Simulation summary

According to rVV10, Sn3S4Te2 in P-3m1, #164 (remark: without LO-TO splitting) has a highest Γ-point phonon frequency of 291 cm^-1.
According to PET-MAD-S 1.6 (machine-learned potential), δ-AuSn in P63/mmc (+1% uniaxial strain along [0001], other dimensions held) (remark: without LO-TO splitting) has a highest Γ-point phonon frequency of 152 cm^-1.
According to DFT (r2SCAN), Nb5Fe in P4/mmm, #123 ((001) in-plane biaxial strain of +1.6%) (remark: without LO-TO splitting) has a highest Γ-point phonon frequency of 227 cm^-1.
Experimentally, CuInO2 (R-3m) has a highest zone-centre phonon of 678 cm⁻¹ (3-layer polytype, powder, Raman). At the PET-OMat-S (machine-learned potential) level, delafossite CuInO2 in R-3m (remark: without LO-TO splitting) shows a highest Γ-point phonon frequency of 627 cm^-1.
According to rVV10, MgSnO3 in P21/m, #11 ((001) in-plane biaxial strain of +1.5%) (remark: without LO-TO splitting) has a highest Γ-point phonon frequency of 697 cm^-1.
At the DFT-PBEsol level, ordered Cd0.5Hg0.5S in P3m1, #156 ((0001) in-plane biaxial strain of +2.4%) (remark: without LO-TO splitting) shows a highest Γ-point phonon frequency of 280 cm^-1.
At the r²SCAN+D3(BJ) level, AcHgO6I in P312, #149 ((0001)-plane biaxial strain: +3%, cell clamped out of plane) (remark: without LO-TO splitting) shows a highest Γ-point phonon frequency of 674 cm^-1.
At the DFT (r2SCAN) level, TiPtSi in F-43m, #216 (at 4 GPa) (remark: without LO-TO splitting) shows a highest Γ-point phonon frequency of 307 cm^-1.
At the DFT (r2SCAN) level, CsScO2 in P63/mmc, #194 (at the lattice parameters of CsLuO2) (remark: without LO-TO splitting) shows a highest Γ-point phonon frequency of 523 cm^-1.
At the DFT-PBEsol level, BaSiS3 in C2/m, #12 (remark: without LO-TO splitting) shows a highest Γ-point phonon frequency of 579 cm^-1.
At the DFT-PBEsol level, Mo2Al2C in P63/mmc, #194 (remark: without LO-TO splitting) shows a highest Γ-point phonon frequency of 667 cm^-1.
According to r²SCAN+rVV10, ottemannite Sn2S3 (remark: without LO-TO splitting) has a highest Γ-point phonon frequency of 323 cm^-1.
At the DFT-PBEsol level, ZrRhPt in P63/mmc, #194 (remark: without LO-TO splitting) shows a highest Γ-point phonon frequency of 200 cm^-1.
Experimentally, TiO2 (P42/mnm) has a highest zone-centre phonon of 828 cm⁻¹ (300 K, polarised Raman). At the DFT-PBEsol level, rutile TiO2 in P42/mnm (remark: without LO-TO splitting) shows a highest Γ-point phonon frequency of 795 cm^-1.
At the PET-OMat-S (machine-learned potential) level, NbCo5 in P-62m (remark: without LO-TO splitting) shows a highest Γ-point phonon frequency of 253 cm^-1.
At the Stillinger-Weber (force field) level, ordered Zn0.2Hg0.8Se0.4Te0.6 in I-4m2, #119 (remark: without LO-TO splitting) shows a highest Γ-point phonon frequency of 261 cm^-1.